{"formula": "cubic RuTi₃", "sg": "#225", "xc": "PET-OMat-S (machine-learned potential)", "B_0 [GPa]": 133}
{"formula": "tetragonal Sn₄MoNb", "sg": "#140", "xc": "SevenNet-l3i5 (machine-learned potential)", "B_0 [GPa]": 92}
{"formula": "tetragonal Zn₃Hf₅", "sg": "#123", "xc": "MACE-MPA-0 (machine-learned potential)", "B_0 [GPa]": 113}
{"formula": "tetragonal Ag₆Co₂Ti₅Zr₃", "sg": "#107", "xc": "MACE-MPA-0 (machine-learned potential)", "B_0 [GPa]": 109}
{"formula": "Au2Sn2Sb", "sg": "Cmc21", "xc": "GGA-PBEsol", "B_0 [GPa]": 53}
{"formula": "Ga8Se5S3", "sg": "P3m1", "xc": "SevenNet-0+D3(BJ) (machine-learned potential)", "B_0 [GPa]": 28}
{"formula": "orthorhombic Pt₃Ti₅", "sg": "#65", "xc": "MACE-MPA-0 (machine-learned potential)", "B_0 [GPa]": 169}
{"formula": "orthorhombic IrW₃Ta₄", "sg": "#47", "xc": "HSE06", "B_0 [GPa]": 275}
{"formula": "hexagonal PtMnGe", "sg": "#187", "xc": "GGA-PBEsol", "B_0 [GPa]": 154}
{"formula": "tetragonal Ir₂HfMg", "sg": "#123", "xc": "PET-MAD-S 1.6 (machine-learned potential)", "B_0 [GPa]": 163}
{"formula": "monoclinic Pb₂Ga₂Au₅", "sg": "#12", "xc": "r²SCAN", "B_0 [GPa]": 77}
{"formula": "rhombohedral PdBa₂Se", "sg": "#166", "xc": "GGA-PBEsol", "B_0 [GPa]": 35}
{"formula": "orthorhombic Sc₂SbSe", "sg": "#59", "xc": "PET-MAD-S 1.6 (machine-learned potential)", "B_0 [GPa]": 77}
{"formula": "Pt2CuAl", "sg": "I4/mmm", "xc": "GGA-PBEsol", "B_0 [GPa]": 221}
{"formula": "rhombohedral Au₆BaGe", "sg": "#166", "xc": "MACE-MPA-0 (machine-learned potential)", "B_0 [GPa]": 73}
{"formula": "CdZn4Se2Te3", "sg": "R3m", "xc": "Stillinger-Weber (force field)", "B_0 [GPa]": 61}
{"formula": "hexagonal ZnFrAs", "sg": "#187", "xc": "GGA-PBEsol", "B_0 [GPa]": 33}
{"formula": "ScIr2Co", "sg": "C2/m", "xc": "r²SCAN", "B_0 [GPa]": 197}
{"formula": "CaCuO2", "sg": "Cmmm", "experiment": "CaCuO2 (P4/mmm): bulk modulus 96 GPa", "xc": "GGA-PBEsol", "B_0 [GPa]": 135}
{"formula": "cubic IrZrScMg", "sg": "#216", "xc": "SevenNet-l3i5+D3(BJ) (machine-learned potential)", "B_0 [GPa]": 117}
{"formula": "monoclinic NbTaAl₂O₈", "sg": "#3", "xc": "GGA-PBEsol", "B_0 [GPa]": 216}
{"formula": "tetragonal Ag₂NaCl₃", "sg": "#139", "xc": "GGA-PBEsol", "B_0 [GPa]": 46}
{"formula": "Ba2Au3", "sg": "R-3m", "xc": "GGA-PBEsol", "B_0 [GPa]": 40}
{"formula": "Rb2Li4Ac2Bi3Sb", "sg": "Cm", "xc": "SevenNet-l3i5 (machine-learned potential)", "B_0 [GPa]": 16}